Computed values

We ran PBEsol on Cu2InAlO4 (space group P-6m2) and found that its cell length a is 3.069 angstrom, its c-axis lattice parameter is 23.07 angstrom, its calculated density is 5.874 g/cm3, its mean distance to the closest neighbouring atom is 1.894 angstrom, its min. Cu–1NN distance is 1.835 angstrom and its maximum first-shell bond length around copper is 1.844 angstrom. We ran PBEsol on CsCl-type LiHg (remark: doubtful) and found that its mean distance to the closest neighbouring atom is 2.840 angstrom and its mean Hg-site bond distance (CN = 8) is 2.840 angstrom. When monoclinic Bi2AuCuS4 (space group Pm) is calculated with PBEsol, the cell length a is 6.385 angstrom, the unit-cell edge length b is 4.002 angstrom, the c-axis lattice parameter is 6.985 angstrom, the calculated density is 7.507 g/cm3, the mean distance to the closest neighbouring atom is 2.453 angstrom and the lattice angle β of the conventional cell is 90.36 °. When cubic Ga3Li (space group Pm-3m) is calculated with PBE, the volume per atom is 17.0 Å³ per atom. When a two-dimensional (2D) nanosheet of TaWTe4 (ε_biax = +2% in plane) is calculated with PBEsol, the mean distance to the closest neighbouring atom is 2.745 angstrom, the vertical height h between the lowest and highest atoms is 3.735 angstrom, the min. W–1NN distance is 2.728 angstrom and the maximum first-shell bond length around tungsten is 2.755 angstrom. We ran r²SCAN on a two-dimensional (2D) nanosheet of WSSe and found that its conduction-band effective mass is 0.32 m₀. We ran PBEsol on orthorhombic BaSi6N8 (space group Imm2) and found that its ε(0) is 11.9. We ran MS2 on hexagonal Mn5Sn3 (space group P63/mcm) and found that its net spin moment is 2.00 Bohr magnetons per atom. When Mn5Sn3 (hexagonal NiIn type, P63/mmc) is measured, the saturation moment per atom is 0.769 μB. We ran PBEsol on orthorhombic W2MoSi6 (space group C222) (-1% equibiaxial strain in (001)) and found that its maximum first-shell bond length around tungsten is 2.633 angstrom and its perpendicular strain ε⊥ along the (001) normal is 0.656 %. When Mg4GaSb (space group R-3m) is calculated with PET-OMAD-S (machine-learned potential), the bulk elastic modulus is 44 GPa. We ran WC on cubic La2CoSnO6 (space group Fm-3m) (P = 10 GPa) and found that its DOS near EF (about ±0.2 eV) is 0.155 states/eV per atom and its largest atomic spin magnetic moment is 0.000 Bohr magnetons. We ran LDA on alpha-caesium tin bromide (-0.5% equibiaxial strain in (110)) and found that its calculated bandgap energy is 0.19 eV. We ran revTPSS on cubic perovskite PbSnO3 (space group Pm-3m) (at 5 GPa) and found that its polycrystalline shear modulus in the Voigt-Reuss-Hill approximation is 95.60 GPa, its aggregate Young's modulus Y (VRH) is 245.8 GPa, its elastic modulus C11 is 348.4 GPa, its elastic modulus C12 is 112.7 GPa and its elastic modulus C44 is 83.08 GPa. When monoclinic ordered SnS0.5Se1.5 (space group C2/m) (+2% equibiaxial strain in (100)) is calculated with PBE+D3(BJ), the calculated minimum vertical band gap is 0.378 eV. When α-CsPbI3 (space group Pm-3m) is calculated with LDA, the volume per atom is 46.5 Å³ per atom. Experiment gives CsPbI3 (Pnma) a volume of 44.51 Å³/atom (295 K, diffraction). When rhombohedral In2GaAlO6 (space group R3) is calculated with PBE, the volume per atom is 11.4 Å³ per atom. When cubic perovskite SnHfO3 is calculated with PBEsol, the ΔEf is -2.50 eV atom⁻¹. When rhombohedral Mg4MnO6 (space group R-3c) is calculated with r²SCAN, the net spin moment is 0.00 Bohr magnetons per atom. When hexagonal La3In (space group P63/mmc) is calculated with AM05, the calculated bandgap energy is 0.00 eV. Measurements on La3In (Pm-3m) find a band gap of 0 eV (a metal, no gap). When hexagonal caesium bromide (CsBr) (space group P63/mmc) is calculated with PBEsol, the volume per atom is 57.7 Å³ per atom. When rhombohedral SbFeO3 (space group R3m) (+1.5% [0001] uniaxial strain) is calculated with HSE06, the largest atomic spin magnetic moment is 4.135 Bohr magnetons. When rhombohedral Mo6SnS8 (space group R-3) (+0.8% [0001] uniaxial strain) is calculated with PBEsol, the volume per atom is 17.9 Å³ per atom. In the lab, unstrained Mo6SnS8 (R-3) shows a volume of 18.54 Å³/atom (diffraction). When tetragonal Ga4PBi2Sb (space group I-42m) (+4.5% [001] uniaxial strain) is calculated with PBEsol, the strain-induced change in total energy is 9.241 meV atom⁻¹ and the uniaxial stress (+ tensile, − compressive) is 2.506 GPa. We ran PBE+D3(BJ) on tetragonal ordered Mg0.5Hg0.5Cl2 (space group P-4m2) and found that its calculated minimum vertical band gap is 2.406 eV.